Calculated properties

PBEsol predicts that Ga2Se3 in P61 has an E_form of -0.56 eV atom⁻¹. In experiments on Ga2Se3 (phase not stated), the formation enthalpy is -406 kJ/mol.
RPA@r2SCAN gives La2GeCl2 in R-3m an E_form of -1.84 eV atom⁻¹.
SCAN gives Zr3Cu4SiGe in P-6 (remark: doubtful: it includes the strain energy of another functional's geometry) an E_form of -0.58 eV atom⁻¹.
PBEsol predicts that BeZnHg4S2Se4 in Cm has an E_form of -0.38 eV atom⁻¹.
HSE06 predicts that V2MoSe4Te2 in P3m1 (remark: doubtful: it includes the strain energy of another functional's geometry) has an E_form of -0.67 eV atom⁻¹.
SevenNet-0 (machine-learned potential) gives CrNiCo4Al2 in R-3m an E_form of -0.32 eV atom⁻¹.
BEEF-vdW predicts that TaNb2Mn3 in I4/mmm has an E_form of -0.20 eV atom⁻¹.
LAK predicts that Rh7Pt in Fmm2 (remark: doubtful: it includes the strain energy of another functional's geometry) has an E_form of 0.09 eV atom⁻¹.
MS-PBEl gives Ca2N2S in C2/c (remark: doubtful: it includes the strain energy of another functional's geometry) an E_form of -1.03 eV atom⁻¹.
HSE06 predicts that Ba2PtCu in R3m has an E_form of -0.51 eV atom⁻¹.
PET-OMat-S (machine-learned potential) predicts that Hf2TiMo3C2 in P3m1 has an E_form of -0.19 eV atom⁻¹.
r2SCAN gives ThPb in P4/mmm an E_form of -0.40 eV atom⁻¹.
PET-OMAD-S (machine-learned potential) predicts that Rh10TiGe5 in Pm has an E_form of -0.60 eV atom⁻¹.
HSE06 predicts that W2GaC in R-3m has an E_form of 0.18 eV atom⁻¹.
PET-OMat-S (machine-learned potential) gives Pb5CdSn2Se8 in Cm an E_form of -0.52 eV atom⁻¹.
HSE06 predicts that BaPbAl4Se4Te4 in C222 has an E_form of -0.99 eV atom⁻¹.
PBEsol gives BiTe in F-43m an E_form of 0.27 eV atom⁻¹. Experiment gives BiTe (P-3m1) a formation enthalpy of -34 kJ/mol (298 K, EMF of concentration cells).
MACE-MPA-0 (machine-learned potential) gives Pb5SnZnS7 in R3m an E_form of -0.48 eV atom⁻¹.
PBEsol predicts that GaBiS4 in Cmmm has an E_form of -0.03 eV atom⁻¹.
r2SCAN predicts that Co4AgPd in P4/mmm has an E_form of 0.16 eV atom⁻¹.
PBEsol predicts that LiHg2GaSe4 in I-4 has an E_form of -0.55 eV atom⁻¹.
PET-MAD-S 1.6 (machine-learned potential) gives epsilon1-Cu3Ge in Pmmn an E_form of 0.02 eV atom⁻¹.
r2SCAN+rVV10 gives La2Pt8NiPd in P6_3/mmc an E_form of -0.75 eV atom⁻¹.
PBEsol gives Fe3C in R-3c an E_form of 0.01 eV atom⁻¹. In the lab, Fe3C (Pnma) shows a formation enthalpy of 25.1 kJ/mol (298 K).